Calculations on RbBiMgPdO6 [P312, #149] with r2SCAN+rVV10 yield a V/N of 17.1 Å³/atom.
Calculations on HgMn2O4 [I4_1/amd, #141] with r2SCAN+U yield a V/N of 12.3 Å³/atom.
With HSE06 hybrid DFT, we obtain for CsCuO [Cmcm, #63] a V/N of 27.0 Å³/atom. Experiment gives it a volume of 25.60 Å³/atom (diffraction).
Calculations on KVBr2F2 [P4/mmm, #123] with r2SCAN+U+rVV10 yield a V/N of 22.0 Å³/atom.